Computed values

* trirutile NiTa$_2$O$_6$: vdW-DF-C09 largest atomic spin magnetic moment 1.539 μ_B [expt.: ordered moment 1.6 μB (for Ni, 1.5 K, neutron powder diffraction)]
* Li$_{35}$CoO$_{36}$ (lithium cobalt oxide) in R$\bar{3}$m, no. 166: r2SCAN+rVV10 largest atomic spin magnetic moment 1.914 μ_B
* delafossite AgInO2 in R-3m, Cr substituting for Ag, 25% Cr: r²SCAN (remark: doubtful: differences from other cells or methods may come from unequal k-meshes, smearings or other settings) largest atomic spin magnetic moment 3.446 μ_B
* rock-salt ZnO, Na on the Zn site, 1-in-27 replacement: mBEEF largest atomic spin magnetic moment 0.040 μ_B
* Mn2TiS4 in Cm, (010) surface, 4.8 Å film: HSE12 largest atomic spin magnetic moment 3.848 μ_B
* Cr$_2$Se$_2$ClI in Pmm2, no. 25: rSCAN largest atomic spin magnetic moment 3.148 μ_B
* UOS in P4/nmm: GGA-PBEsol largest atomic spin magnetic moment 1.554 μ_B [expt.: ordered moment 1.9 μB (for U, neutron diffraction)]
* BaSrNiF$_6$ (barium strontium nickel fluoride) in P3m1, no. 156: DD-PBE0 largest atomic spin magnetic moment 1.818 μ_B
* V$_2$TiO$_5$ (vanadium titanium oxide) in Cmcm, no. 63: r²SCAN largest atomic spin magnetic moment 1.579 μ_B
* Sr$_2$LaFeO$_6$ (strontium lanthanum iron oxide) in Fm$\bar{3}$m, no. 225: PBEsol+SOC (remark: not the ground state) largest atomic spin magnetic moment 2.412 μ_B, highest atom-resolved orbital moment m$_L$ in absolute value 0.007 μ_B
* Ba2MnWO6 in I4/mmm: GGA-PBEsol (remark: not the ground state; doubtful: the moment doesn't fit the electron count, so bands are partly filled on this k-mesh) largest atomic spin magnetic moment 4.054 μ_B [expt.: Ba2MnWO6 (Fm-3m): ordered moment 4.5 μB (for Mn, give or take 0.1, at 2 K, by neutron diffraction, on a powder)]
* MoMnAs (molybdenum manganese arsenide), (110)-oriented film, approximately 8 Å thick, indexed in the unit cell of the ordered structure: EV93 largest atomic spin magnetic moment 1.703 μ_B